| compound | space group | system | functional | remark | result | experiment |
|---|---|---|---|---|---|---|
| cubic In2Ti2O7(110) slab | Fd-3m, #227 | - | r²SCAN | perhaps lowered by a distortion | surface formation energy 1.04 J/m² | - |
| orthorhombic LaAuO3 | Pbcm, #57 | - | r²SCAN | - | computed Eg 2.22 eV | - |
| C15 SrRh2 | - | - | r²SCAN | - | calculated density 8.56 g/cm^3; decomposition energy ΔEd (compound minus competing phases) -57 meV per atom; E_coh per atom 4.49 eV atom⁻¹; DOS(EF) 0.77 per eV per atom | density 8.605 g/cm³ (Cu2Mg type (C15)) |
| cubic LiSn | Fd-3m, #227 | - | r²SCAN+rVV10, from the Fermi surface | - | direction-averaged plasma frequency 4.90 eV | - |
| Pb2OSe | P21/m | - | r²SCAN | - | heat of formation -0.90 eV atom⁻¹ | - |
| tetragonal ScHf2Sb | P42/mmc, #131 | - | r²SCAN | - | line resistivity at 8 nm linewidth and 300 K (square cross-section, r2SCAN) 65.9 micro-ohm cm | - |
| rhombohedral MnFe3Si4 | R3, #146 | - | r²SCAN | - | calculated density 6.25 g/cm^3; decomposition energy ΔEd (compound minus competing phases) 24 meV per atom; E_coh per atom 4.77 eV atom⁻¹; DOS(EF) 0.53 per eV per atom | - |
| CsCl-type RuSi | Pm-3m, #221 | - | HSE06, intrinsic part, bands filled at 300 K | - | spin Hall conductivity σSH from the HSE06 hybrid functional 185 ħ/e S/cm; HSE06 spin Hall conductivity with spin polarization parallel to the spin current 0 ħ/e S/cm | - |
| corundum-type Ga2O3 | - | - | r²SCAN with independent particles and HSE06's gap, at long wavelengths | - | static birefringence Δn (IPA) 0.027; static refractive index in the independent-particle approximation 1.92 | Ga2O3 (R-3c): refractive index 2.01 (film, 269 nm, at 633 nm, spectroscopic ellipsometry) |
| cubic ZnSc2Se4 | Fd-3m, #227 | - | phonons at Γ and the response to a field (r²SCAN+rVV10) | - | total (electronic + ionic) dielectric constant passed to AMSET 16.2; polar phonon effective energy ħω_eff 33 meV | - |
| rhombohedral HoRh3Si7(11-26) slab | R-3c, #167 | - | r²SCAN+rVV10 | - | surface formation energy 1.86 J/m² | - |
| monoclinic Pd7Se2 | P21/c, #14 | - | GGA-PBEsol | - | magnetization M 0.00 μB/atom | - |
| tetragonal CaB2C2 | I4/mcm, #140 | - | r²SCAN+rVV10 | - | calculated density 2.72 g/cm^3; decomposition energy ΔEd (compound minus competing phases) -76 meV per atom; E_coh per atom 6.48 eV atom⁻¹ | - |
| Ba3Sn2 | P4/mbm | temperature: 300 | r²SCAN | without scattering by electrons or spins; metallic, and in good metals electrons carry most of the heat; the lattice part leaves out scattering by electrons, so may be too high | maximum directional lattice thermal conductivity at room temperature from the Boltzmann transport equation with r2SCAN 0.89 W m⁻¹ K⁻¹; mean κ_lat at room temperature with no phonon–isotope scattering (r2SCAN phonon BTE) 0.89 W m⁻¹ K⁻¹; r2SCAN-BTE κl ∥ a at room temperature 0.89 W m⁻¹ K⁻¹; r2SCAN lattice thermal conductivity κL in the b direction at room temperature from the phonon Boltzmann equation 0.89 W m⁻¹ K⁻¹; κL,c(300 K) from DFT (r2SCAN) + phonon BTE 0.87 W m⁻¹ K⁻¹ | - |
| tetragonal Ba3In2O6 | I4/mmm, #139 | temperature: 300 | Boltzmann equation in the hybrid HSE06 | - | average κL at room temperature (HSE06, BTE) 1.91 W m⁻¹ K⁻¹; lowest principal lattice thermal conductivity (LTC) at room temperature from an HSE06 phonon BTE calculation 1.48 W m⁻¹ K⁻¹; max/min LTC anisotropy at room temperature (DFT-HSE06 + BTE) 1.44; mean ratio of phonon linewidth to phonon frequency at room temperature from the Boltzmann equation with HSE06 force constants 7.69 %; HSE06 BTE fraction of phonon thermal conductivity arising from intermode tunneling at room temperature 20.96 % | - |
| orthorhombic HfPt3 | Pmmn, #59 | - | r²SCAN | - | λ × mean-squared phonon energy 34.1 meV²; logarithmic average phonon frequency ω_log in r2SCAN 12.6 meV | - |
| monoclinic Sc3Zr2N4(001) slab | C2/m, #12 | - | r²SCAN | - | surface formation energy 2.09 J/m² | - |
| In4PbBi3 | I4/mcm | - | r²SCAN+rVV10 | - | magnetization M 0.00 μB/atom | - |
| orthorhombic V3Cr2B6 | Cmmm, #65 | - | anisotropic Eliashberg theory in r²SCAN | - | anisotropic Eliashberg Tc (r2SCAN) 0.8 K | - |
| monoclinic CoNi4H | P2/m, #10 | - | r²SCAN | - | volume 9.2 Å³ per atom | - |
| cubic Ba3Ta4O12 | Im-3m, #229 | - | GGA-PBEsol | - | computed Eg 0.00 eV | - |
| orthorhombic Ag2SnSeS2 | Cmc21, #36 | - | r²SCAN | - | heat of formation -0.31 eV atom⁻¹ | - |
| ZrVO4 | I41/a | - | r²SCAN+U | - | calculated density 5.35 g/cm^3; decomposition energy ΔEd (compound minus competing phases) 29 meV per atom | - |
| orthorhombic HoFeC2 | Amm2, #38 | - | GGA-PBEsol | - | heat of formation -0.35 eV atom⁻¹ | - |